| Crystal | Symmetry | Case | Theory | Result | measured |
|---|---|---|---|---|---|
| PtS2 | P63mc | - | r²SCAN+rVV10 | ΔH_f -0.4 eV per atom | PtS2 (P-3m1): formation enthalpy -108.8 kJ/mol, or -0.3759 eV/atom |
| cuprite Cu2O | - | - | r²SCAN+rVV10 | volume 13 Å^3/atom | volume 12.96 Å³/atom (diffraction) |
| cotunnite-type SnCl2 | - | - | r²SCAN+rVV10 with independent particles and HSE06's gap, at long wavelengths | long-wavelength birefringence in the independent-particle approximation 0.093; independent-particle refractive index in the long-wavelength limit 2.20 | - |
| Mg2PtZn | Fm-3m | - | r²SCAN+rVV10, from the optical spectrum | intraband plasma energy ħω_p 7.95 eV | - |
| Pd3CuIn2 | #164 | wavelength: 633, thickness: 10 | GGA-PBEsol | lowest plasma energy ħω_p over all polarisations 7.02 eV; ratio of the two largest principal plasma energies (smaller/larger) 1; reflectivity R(λ = 633 nm) 58 %; LSPR quality factor −ε′/ε″ (λ = 633 nm) 0.72; CIE 1976 lightness (L*) 77; CIELAB a* 2 | - |
| K2B6H6 | Fm-3m | - | r²SCAN | Raman scattering efficiency of the strongest peak in the 1800–2800 cm⁻¹ range 129.6 10⁻⁹ per cm and steradian | - |
| Sn2O3 | P21/c | - | r²SCAN | ΔH_f -1.7 eV per atom | - |
| Mg2Pd6B | #225 | - | r²SCAN | magnetization M 0.0 μ_B/atom | - |
| Th3P4 | #220 | - | strained cells' stresses (r²SCAN) | longitudinal modulus M passed to AMSET 191 GPa | - |
| Li4HgP2 | #166 | - | HSE | computed electronic band gap 1.1 eV | - |
| Pb2CdTeO6 | #148 | - | HSE | ΔH_f -1.1 eV per atom | - |
| Ag2TeI6 | #162 | - | r²SCAN+D4 | smallest energy separation to the next band among states near the valence band maximum 0.00 eV; minimum eigenvalue of the hole effective-mass tensor 1.33 m_0; effective hole mass m_h* along the direction of largest mass 1.72 m_0; splitting between the top two valence bands at the VBM 0.17 eV; average in-plane m_h* 1.33 m_0; energy of the lowest opposite-spin conduction state above the conduction band minimum 0.00 eV | - |
| Y3Sc3RuTe2 | #189 | - | r²SCAN, from the Fermi surface | average plasma frequency 1.89 eV | - |
| RbClF2 | #166 | - | HSE | computed electronic band gap 5.4 eV | - |
| monoclinic AlNbO4 | - | - | r²SCAN, quasi-harmonic to first order | mean linear thermal expansion coefficient at 300 K from r2SCAN 3.6 ppm/K; average linear thermal expansion coefficient from 300 to 1000 K calculated with r2SCAN 5.0 ppm/K; thermodynamic Gruneisen parameter γ_th at T = 300 K from the r2SCAN meta-GGA 0.82 | - |
| CdI2 | R-3m | - | r²SCAN+rVV10 | magnetization M 0.0 μ_B/atom | - |